DFT results

tetragonal lead titanate, +4.5% biaxial strain in the (110) plane; MACE-MPA-0 (machine-learned potential) (remark: doubtful: it relaxed to a cell whose proportions differ from the given one's by over 8%); mean atomic volume 16 Å^3/atom; vs measured: unstrained PbTiO3 (P4mm): volume 12.68 Å³/atom (298 K, diffraction)
CuSi2P3 (space group Imm2, orthorhombic), at 12 GPa; PET-OMAD-S (machine-learned potential); mean atomic volume 16 Å^3/atom
SrCu2Te2 (space group I4/mmm, tetragonal), +2.4% uniaxial strain along [100]; DFT-PBEsol; mean atomic volume 24 Å^3/atom
In6PSb5 (space group C222, orthorhombic), at 2 GPa; DFT-r2SCAN; mean atomic volume 32 Å^3/atom